DFT results

Sr4CuAuAs2 [P4/mmm] (P4/mmm order with 67% unlike pairs) was studied in r2SCAN meta-GGA, where its V/N equals 27.3 A^3/atom.

NbRe₂S₄Se₂ [P3m1, No. 156] was studied in r2SCAN+D3(BJ), where its density equals 6.932 g/cm³, its mean nearest-neighbour (NN) spacing equals 2.454 Å, its lattice parameter a equals 3.330 Å, its c-axis length equals 18.75 Å and its mean Re-site bond distance (CN = 6) equals 2.397 Å.

Within r2SCAN meta-GGA, ZrCoGa₂ [Cmcm, No. 63] is found to have a ΔE_f of -0.53 eV/atom.

Within WC, B₄NPAs₂ [P4̄m2, No. 115] is found to have a V/N of 11.2 A^3/atom.

γ-InSe [R3m, No. 160] (-1% uniaxial strain along [1-100]) was studied in r2SCAN+D3(BJ), where its strain energy per atom equals 0.573 meV atom⁻¹ and its applied uniaxial stress (σ > 0 for tension) equals -0.602 GPa.

BaLa2Nb2O9 [I4/mmm] (-0.5% uniaxial strain along [100]) was studied in r2SCAN meta-GGA, where its computed bandgap energy equals 1.93 eV.

Within r2SCAN meta-GGA, ordered TaMo₀.₅W₀.₅SiC₃ [Cm, No. 8] (+1.2% biaxial strain in the (001) plane) is found to have a lattice parameter a of 17.99 Å, a lattice parameter b of 3.223 Å, a c-axis length of 5.485 Å, a density of 8.495 g/cm³, a mean nearest-neighbour (NN) spacing of 1.986 Å and a minimum first-shell distance around Mo of 2.042 Å.

Within HSE06 hybrid DFT, Au2CdGeSe4 [Amm2] is found to have a computed bandgap energy of 0.00 eV.

Within PET-OMat-S (machine-learned potential), ScPt5As [P4/mmm] (on the lattice of YPt5As) is found to have a stiffness matrix element C44 of 43.92 GPa, a Poisson's ratio (Hill) of 0.339, a speed of sound (longitudinal, polycrystalline) of 3.719 km/s, a shear sound speed (polycrystalline) of 1.835 km/s and a Debye temperature derived from elastic moduli of 236.8 K.

MgFe₂B₂ [I4/mmm, No. 139] was studied in SOGGA11, where its net spin moment equals 0.00 μB/atom.

Within DFT (PBEsol), B19 VPt [Pmma] (at 5 GPa) is found to have a V/N of 13.6 A^3/atom. As measured, VPt (P4/mmm) at ambient pressure has a volume of 14.08 Å³/atom (diffraction).

NaCu₂VS₄ [P4̄2m, No. 111] (on the lattice of NaCu2VSe4) was studied in SCAN, where its effective mass of electrons equals 2.85 m₀.